DFT results

crystal, symmetry, case, theory, formation energy from the elements [eV per atom], lab value
orthorhombic intermetallic V3In2Sn5, "Amm2, No. 38", -, r2SCAN, 0.08, -
orthorhombic VPdCuP2 (vanadium palladium copper phosphide), "Pnma, No. 62", -, r2SCAN+rVV10, -0.40, -
W3S7, R-3m, -, r2SCAN+rVV10, -0.50, -
trigonal Na2Ba12Ni7O27 (sodium barium nickel oxide), "P321, No. 150", -, r2SCAN, -2.08, -
AlTiReO6, Cmmm, -, r2SCAN+U, -2.71, -
hexagonal MoAl4C3 (molybdenum aluminum carbide), "P63/mmc, No. 194", -, r2SCAN, 0.05, -
NiCr2ZrO6, R3, -, r2SCAN+U, -2.53, -
trigonal TlTiTe2 (thallium titanium telluride), "P-3m1, No. 164", -, r2SCAN, -0.67, -
cubic intermetallic Co5Ga8, "I-43m, No. 217", -, LDA, -0.20, -
Sn2Sb2O5, C2221, -, r2SCAN, -1.46, -
monoclinic In2SnO4 (indium tin oxide), "P21/c, No. 14", -, r2SCAN+rVV10, -1.74, -
hexagonal Nb3S6Sb, "P-62m, No. 189", -, r2SCAN+rVV10, -1.09, -
orthorhombic copper(I) fluoride (CuF), "Pnma, No. 62", -, r2SCAN+U, -1.21, -
monoclinic Y5Si2 (yttrium silicide), "C2/c, No. 15", -, r2SCAN, -0.57, -
rhombohedral intermetallic HfFeCu2, "R3m, No. 160", -, r2SCAN, -0.02, -
cubic Sc3VCr2CH, "Fd-3m, No. 227", -, r2SCAN, -0.13, -
FePtInO5, P1, -, r2SCAN+U, -1.41, -
Pt4CuSb3, C2/m, -, r2SCAN+rVV10, -0.33, -
Ti9Rh7Bi8, F-43m, -, r2SCAN+rVV10, -0.47, -
NbMn3Al9, P63/mmc, -, r2SCAN, -0.14, -
Si2O3(CO3), Pmn21, -, r2SCAN+rVV10, -2.37, -
tetragonal S2SeSr, "P-421m, No. 113", -, r2SCAN+rVV10, -1.22, -
monoclinic Mg2VO3 (magnesium vanadium oxide), "Cm, No. 8", -, r2SCAN+U, -2.74, -
rhombohedral intermetallic Hf2Ta4VW6, "R-3m, No. 166", -, r2SCAN, -0.07, -
tetragonal KNiCoTe2 (potassium nickel cobalt telluride), "I-4m2, No. 119", -, r2SCAN+rVV10, -0.40, -
Te4SO4, P-1, no spin, r2SCAN+rVV10, -0.71, -
monoclinic MnGa2Si3 (manganese gallium silicide), "Cm, No. 8", -, r2SCAN, -0.02, -
monoclinic Pb2MgIrO6 (lead magnesium iridium oxide), "C2/m, No. 12", -, r2SCAN, -1.44, -
LaGaWO6, Pna21, -, r2SCAN, -2.74, -
monoclinic YCo3Ti2N4 (yttrium cobalt titanium nitride), "P21/m, No. 11", -, r2SCAN, -1.13, -
orthorhombic NaZnAl2N3 (sodium zinc aluminum nitride), "Pbca, No. 61", -, r2SCAN+rVV10, -1.00, -
tetragonal germanium disulfide (GeS2), "I-42d, No. 122", -, r2SCAN, -0.40, "GeS2 (P21/c): formation enthalpy -125 kJ/mol (at 298 K, by fluorine bomb calorimetry)"